Computed values

a learned potential, harmonic, on a structure that the potential relaxed and DFT didn't predicts that La3Ga intermetallic (Pm-3m) has a lowest Γ-point optical phonon frequency from a machine-learned potential (negative if imaginary) of 33 cm-1, a MLIP highest zone-center phonon frequency without the non-analytical correction of 113 cm-1, a MLIP-predicted frequency of the softest cell-doubling mode (negative for an unstable mode) of 19 cm-1, a most negative phonon frequency (MLIP, 0 if no imaginary modes) of 0 cm-1, a highest phonon frequency from a machine-learned interatomic potential of 136 cm-1 and an average phonon frequency from a machine-learning interatomic potential of 72 cm-1.

r²SCAN+rVV10 predicts that TiGeO3 (R-3) has an E_form of -2.48 eV per atom.

HSE06 gives BaZn2P2 (barium zinc phosphide) (I4/mmm) a volume per atom of 21.5 Å3/atom. In the lab, BaZn2P2 (I4/mmm) shows a volume of 21.37 Å³/atom (diffraction).

r²SCAN+rVV10 predicts that lutetium monotelluride (LuTe) (P63/mmc) has an E_form of -1.32 eV per atom.